Simulation summary

Crystal & Space group & experiment & Theory & Remark & Cell volume per atom [Å3/atom] \\
\hline
LaRhSi$_2$ & P2$_1$/m, monoclinic & - & PBEsol & - & 18.7 \\
ordered YPt$_2$In$_{0.5}$Al$_{0.5}$ & P-3m1, trigonal & - & PBEsol & - & 19.0 \\
SiSn$_5$ & Cmc2$_1$, orthorhombic & - & r2SCAN & - & 35.1 \\
ordered Cs$_{1.5}$Rb$_{0.5}$PdSe$_2$ & Cm, monoclinic & - & PBEsol & - & 30.6 \\
BIrNSr & P4/nmm, tetragonal & - & MACE-MPA-0 (machine-learned potential) & - & 14.4 \\
Ni$_3$ScTi$_2$ & P4/mmm, tetragonal & - & r2SCAN & - & 14.2 \\
YAl2 & I41/amd & - & r2SCAN & - & 20.2 \\
α-PtTi & - & PtTi (Pm-3m): volume = 16.26 Å³/atom (diffraction) & r2SCAN & - & 15.4 \\
BCdLiO$_3$ & P-1, triclinic & volume = 10.99 Å³/atom (diffraction) & r²SCAN+D4 & - & 10.8 \\
Ag8Sn & I4/mmm & - & PET-OMat-S (machine-learned potential) & - & 18.5 \\
ordered Cs$_{0.5}$K$_{0.5}$VN$_2$ & I-4m2, tetragonal & - & MACE-MPA-0 (machine-learned potential) & - & 18.1 \\
AlFeMn & P4/nmm, tetragonal & - & PET-OMat-S (machine-learned potential) & - & 11.8 \\
Hf2ZrTaS8 & C2/m & - & r²SCAN+D3(BJ) & - & 21.6 \\
Cs3RbAu4O4 & Imm2 & - & MACE-MPA-0 (machine-learned potential) & - & 27.8 \\
Cu$_2$GaNi$_3$ & C2/m, monoclinic & - & HSE06 & doubtful & 11.3 \\
Cs3KV4N8 & P-4m2 & - & PBEsol & - & 17.6 \\
CdHgSe$_3$Zn & Cm, monoclinic & - & PBEsol & - & 26.2 \\
Rh$_5$Sc$_4$Zr & P4/mmm, tetragonal & - & MACE-MPA-0 (machine-learned potential) & - & 17.1 \\
Zn$_3$Zr$_2$ & Fdd2, orthorhombic & - & r2SCAN & - & 17.7 \\
MgNi$_3$PdPt$_4$ & Fmm2, orthorhombic & - & HSE06 & doubtful & 14.2 \\
CN$_3$Ti$_6$ & P2$_1$/m, monoclinic & - & PET-OMat-S (machine-learned potential) & - & 11.3 \\
AuCu$_6$Sn & P-6m2, hexagonal & - & HSE06 & - & 13.9 \\
AuIrV$_6$ & Pm-3, cubic & - & r2SCAN & - & 13.8 \\
ordered GaP$_{0.5}$Sb$_{0.25}$As$_{0.25}$ & Pm, monoclinic & - & HSE06 & - & 22.9 \\